In₄AlGaAs₆ (space group Cm, no. 8) by r2SCAN meta-GGA -> lattice constant a 7.303 Å, lattice constant b 12.63 Å, lattice constant c 7.303 Å
SiGe₃ (space group Imm2, no. 44), (010) surface plane, H-terminated 19.6 Å slab by GGA-PBEsol -> ionization potential 4.19 eV
Al₄Hf₂C₅ (space group R-3m, no. 166) by GGA-PBEsol -> energy of formation -0.43 eV per atom
PbGe₃Te₄ (space group Cm, no. 8) by r2SCAN meta-GGA -> hole mass (harmonic mean over directions) 0.241 m_e
Sn₃Si₅ (space group P3m1, no. 156) by GGA-PBEsol -> density of states within about 0.4 eV of the Fermi level 0.211 states/eV per atom
Na₂Au₂PbGe (space group Cm, no. 8), (010) surface plane, film thickness 4.6 Å by GGA-PBE -> work function 3.42 eV
Pb₃Cd₂Se₅ (space group C2/m, no. 12), (010) surface plane, film thickness 6.0 Å by GGA-PBEsol -> surface energy 0.19 J/m²
InGa₂P₃ (space group P3m1, no. 156), (11-20) surface plane, film thickness 5.9 Å by PBE+D3(BJ) -> electron affinity 4.70 eV
AsI₃ (space group R-3, no. 148) by DFT-LDA -> volume 35.1 Å³ per atom [observed: volume 40.19 Å³/atom (diffraction)]
PdPb2 (space group I4/mcm), (101) surface, 6.8 Å film by GGA-PBEsol (remark: doubtful: it includes the strain energy of another functional's geometry) -> surface energy 0.68 J/m²
AgAu (space group P4/mmm, no. 123), (101) surface plane, film thickness 7.0 Å by GGA-PBEsol -> mean distance to the nearest neighbour 2.854 Å, distance between the film's outermost nuclei 4.715 Å, shortest distance between two atoms 2.854 Å
InGa₄P₅ (space group R3m, no. 160) by GGA-PBEsol -> lattice constant a 3.905 Å, lattice constant c 48.01 Å, density 4.309 g/cm³, mean distance to the nearest neighbour 2.368 Å, shortest distance between two atoms 2.343 Å
Ta₂NbWC₄ (space group P3m1, no. 156), neutral missing W atom (v(W)), 32-atom supercell by GGA-PBEsol -> mean outward shift of the defect site's first shell of neighbours 0.026 Å, largest shift of a host atom 0.152 Å
Ga₂SeS (space group R3m, no. 160), isolated sheet, 2-layer stack by optB88-vdW -> calculated band gap 1.63 eV
TaRu₂Al (space group P4/mmm, no. 123), substitutional Ge impurity at the Al site (Ge(Al)), Ge doping level: 25% by r2SCAN meta-GGA (remark: doubtful) -> density of states within about 0.4 eV of the Fermi level 0.401 states/eV per atom
B₂NP (space group R3m, no. 160), neutral missing B atom (v(B)) (next to 3 N and 1 P), 28-atom supercell by DFT-LDA -> mean outward shift of the defect site's first shell of neighbours 0.226 Å, largest shift of a host atom 0.384 Å